1. Ru3Cu7 in Cm: SevenNet-l3i5 (machine-learned potential) Voigt–Reuss–Hill shear modulus 36.92 GPa, E_VRH 102.9 GPa, VRH Poisson's ratio 0.393, polycrystalline P-wave velocity 4.629 km/s, speed of sound (shear waves, polycrystal) 1.942 km/s, Debye temperature (elastic) 280.4 K
2. intermetallic RuCo₄Al₅ in Cmmm: LAK computed band gap 0.0 eV
3. intermetallic Sc₂NiAl₃ in R3̄m: DFT-LDA DOS within ~0.2 eV of E_F 0.788 states/eV per atom
4. Bi₅As₄Te in Immm, under 1 GPa: mBEEF DOS within ~0.2 eV of E_F 0.356 states/eV per atom
5. silver tin selenide (AgSn₂Se₃) in Immm: GGA-PBEsol heat of formation -0.3 eV atom⁻¹
6. zirconium aluminum telluride (Zr₃AlTe) in Cmcm: PET-OMAD-S (machine-learned potential) incompressibility 82 GPa
7. C₆H₆Se₄ in P2₁, under 1.5 GPa: HSE06+D3 a-axis lattice constant 6.271 Å, b lattice parameter 9.284 Å, lattice parameter c 7.243 Å, calculated density 3.155 g/cm^3, nearest-neighbor distance averaged over all atoms 1.334 Å, shortest H nearest-neighbour distance 1.083 Å
8. Rh4NiAgAl6 in C2/m: GGA-PBEsol DOS within ~0.4 eV of E_F 0.397 states/eV per atom, Voigt–Reuss–Hill shear modulus 59.26 GPa, E_VRH 160.5 GPa, VRH Poisson's ratio 0.354, polycrystalline P-wave velocity 5.857 km/s, speed of sound (shear waves, polycrystal) 2.783 km/s
9. hafnium tin platinum sulfide (HfSnPt₂S₈) in C2/m: r2SCAN+rVV10 heat of formation -0.8 eV atom⁻¹
10. Bi4Se7S in Cm, -0.8% uniaxial strain along [010]: r2SCAN+D3(BJ) average volume per atom 27 A^3/atom
11. In₂Co₂Ir₂ZrHf in P4̄m2, biaxially strained by -2.4% in the (001) plane: SevenNet-0 (machine-learned potential) average volume per atom 17 A^3/atom
12. intermetallic VMnCo₄Ga₂ in R3̄m, R3̄m configuration, 100% heteroatomic pairs: r2SCAN meta-GGA magnetic moment per atom 0.8 μB/atom
13. Au₂O (gold(I) oxide) in Imma: AM05 (remark: doubtful: it relaxed to a cell whose proportions differ from the given one's by over 8%) computed band gap 0.0 eV
14. magnesium cobalt gallium oxide (MgCoGaO₄) in Imma: BEEF-vdW effective mass of electrons 0.68 m_e
15. SrMnSn in P4/nmm, at 2 GPa: r2SCAN meta-GGA average volume per atom 27 A^3/atom; vs lab value: SrMnSn (P4/nmm) at ambient pressure: volume = 28.01 Å³/atom (diffraction)
16. intermetallic ZnPd₂In in P4/mmm: PET-OMat-S (machine-learned potential) average volume per atom 16 A^3/atom
17. C₃H₅Br₅NNb in Pna2₁: PET-MAD-S 1.6+D3(BJ) (machine-learned potential) heat of formation -0.6 eV atom⁻¹
18. copper gallium telluride (CuGa₂Te₄) in Ama2: HISS computed band gap 0.0 eV
19. TiSn3O8 in Immm: GGA-PBEsol average volume per atom 12 A^3/atom
20. AlInPAs in P3m1: HSE06 hybrid DFT effective mass of electrons 0.14 m_e
21. RuCa₂SbO₆ in C2/m: r2SCAN meta-GGA heat of formation -2.2 eV atom⁻¹
22. titanium vanadium oxide (Ti₃VO₈) in Immm, in the HfTi₃O₈ lattice: r2SCAN meta-GGA nearest-neighbor distance averaged over all atoms 1.968 Å, average distance from the V site to its 6 nearest neighbors 1.980 Å
23. C₆H₆F₈O₆ in C2/c, under 3 GPa: DD-r2SCANH computed band gap 9.4 eV
24. TeO₂Br₂ in P4/mmm: r2SCAN meta-GGA a-axis lattice constant 3.834 Å, lattice parameter c 8.197 Å, calculated density 4.402 g/cm^3, nearest-neighbor distance averaged over all atoms 2.161 Å
25. Ag₂RbPS₄ in I4̄2m: GGA-PBEsol static ε_r 10
26. CoBaSeSO₈ in Cm, parallel spin alignment: HSE06 hybrid DFT magnetic moment per atom 0.2 μB/atom
27. ordered Ta₀.₅Nb₀.₅S₂ in R3m: r2SCAN+D3(BJ) DOS within ~0.2 eV of E_F 0.610 states/eV per atom, Voigt–Reuss–Hill shear modulus 35.09 GPa, E_VRH 86.17 GPa, C11 195.4 GPa, C12 54.01 GPa, C13 9.09 GPa
28. RbBrI₆ in R3̄m, in the KBrI₆ lattice: GGA-PBEsol effective mass of electrons 0.22 m_e
29. intermetallic MgY₂Ag in Amm2: AM05 (remark: doubtful: it includes the strain energy of another functional's geometry) energy relative to the P4/mmm phase 88.31 meV per atom
30. PbSnMgSe3 in I4mm: HSE06 hybrid DFT computed band gap 0.8 eV
31. W₂O₅ (ditungsten pentoxide) in C2/c, biaxially strained by -3% in the (001) plane: MGGAC DOS within ~0.4 eV of E_F 0.314 states/eV per atom
32. palladium gold telluride (Pd₂AuTe₆) in P3̄1m, P3̄1m configuration, 67% heteroatomic pairs: r2SCAN meta-GGA a-axis lattice constant 7.131 Å, lattice parameter c 5.186 Å, calculated density 8.546 g/cm^3, nearest-neighbor distance averaged over all atoms 2.741 Å